formula; symmetry; experiment; functional; remark; result
AlH₂F(ads) on IrAl(110) with Al/Ir termination; -; -; detailed balance with unit sticking on r2SCAN+rVV10//rev-vdW-DF2; "the same calculation in rev-vdW-DF2 missed its lab check on binding energies; a bond is so stretched that an adsorbate may be little more than its pieces"; "base-10 logarithm of the desorption rate constant in s⁻¹ at 200 °C -26.9; base-10 logarithm of the desorption rate constant in s⁻¹ at 300 °C -19.4; base-10 logarithm of the desorption rate constant in s⁻¹ at 400 °C -14.2"
intermetallic Zr₃In; Pm-3m, No. 221; a = 4.46 Å (diffraction); r²SCAN; -; unit-cell parameter a 4.466 Å